orthorhombic strontium stannate [No. 62], +5.4% shear, axes [001] and [010]
functional: G0W0+BSE
index of refraction n at a wavelength of 589 nm accounting for electron-hole attraction: 2.019

Mg4PbP2As2 [P4/mmm]
functional: DFT-LDA
remark: doubtful: the average over energy may be far from the value at the Fermi level itself, and can even change the other way
density of states N(E) averaged over approximately EF ± 0.2 eV: 0.613 states/eV per atom

C13H11Br2N2Sb [Cm]
functional: r²SCAN
atomic volume: 13.1 Å^3/atom
experimental value: volume 12.23 Å³/atom (120 K, diffraction)

Ca4CdPb2 [No. 166]
functional: PET-MAD-S 1.6 (machine-learned potential)
remark: without LO-TO splitting
highest phonon wavenumber at q = 0 (without LO–TO splitting): 172 1/cm

Ga2TeS [P4/mmm]
functional: rSCAN
formation enthalpy: -0.24 eV atom⁻¹

SrPbIn2Al2Te8 [No. 89]
functional: GGA-PBEsol
Debye temperature derived from elastic moduli: 170.0 K

LaCu6As2 [No. 123]
functional: revTPSS
density of states N(E) averaged over approximately EF ± 0.2 eV: 0.374 states/eV per atom

triclinic magnesium pyrovanadate, -0.5% strain applied along the [010] axis
functional: HSE
calculated VBM–CBM gap: 4.54 eV

Sr4Cr3O10 [No. 139]
functional: mBEEF
remark: not the ground state
net magnetization: 0.35 Bohr magnetons per atom

RuTi2O6 [No. 149], +0.75% (0001) biaxial strain
functional: HSE
maximum site-projected spin moment: 1.453 μ_B

Co6Ga2Al [No. 12]
functional: GGA-PBEsol
formation enthalpy: -0.13 eV atom⁻¹

MgCdCo2Ni2In2 [No. 115], at 4 GPa
functional: GGA-PBEsol
atomic volume: 13.9 Å^3/atom

MnRhNiZn [No. 47]
functional: r²SCAN
net magnetization: 1.14 Bohr magnetons per atom

Cu7S5SeTe [R3m]
functional: r²SCAN
formation enthalpy: -0.22 eV atom⁻¹

SrCa4Ag5 [No. 123], +1% biaxial strain in (001), no Poisson relaxation
functional: HISS
remark: doubtful
density of states N(E) averaged over approximately EF ± 0.2 eV: 0.586 states/eV per atom

YPd4Cu2Si [No. 166], +1.5% biaxial strain in (0001), no Poisson relaxation
functional: WC
density of states N(E) averaged over approximately EF ± 0.2 eV: 0.473 states/eV per atom

CdGa4Bi4Se [R3m], at 6 GPa
functional: r²SCAN
atomic volume: 28.3 Å^3/atom

Sr2CaMgCu4As4 [No. 12], at the lattice parameters of Sr2CaMgCu4P4
functional: HSE
density of states N(E) averaged over approximately EF ± 0.4 eV: 0.068 states/eV per atom

V2CuZn [Ama2]
functional: r²SCAN
density of states N(E) averaged over approximately EF ± 0.2 eV: 0.783 states/eV per atom

Al3B3N5Sb [Cm]
functional: r2SCAN+D3(BJ)
atomic volume: 14.6 Å^3/atom

Ti6C5Se [No. 12]
functional: SevenNet-0 (machine-learned potential)
arithmetic mean of the Voigt and Reuss shear moduli: 130.2 GPa
isotropic Young's modulus in the Voigt–Reuss–Hill (VRH) scheme: 323.9 GPa
ν (Hill average): 0.244
polycrystalline longitudinal sound velocity: 8.555 km/s
transverse sound velocity vt of the polycrystalline aggregate: 4.979 km/s
Debye temperature derived from elastic moduli: 734.3 K

SrCaTe4 [P4/nbm]
functional: HSE
E_onset (α = 10 μm⁻¹): 2.316 eV
589 nm reflectivity: 31.39 %
refractive index n (λ = 589 nm): 3.546
refractive index n (λ = 193 nm): 2.018
optical constant k at λ = 193 nm: 2.180

PdAu [No. 166], +1.5% (11-20) biaxial strain
functional: EAM (force field)
total energy per atom referenced to zero strain: 4.329 meV/atom
mean biaxial stress (tension positive): 2.931 GPa

CoMo2Ru3 [P-6m2]
functional: r²SCAN
net magnetization: 0.35 Bohr magnetons per atom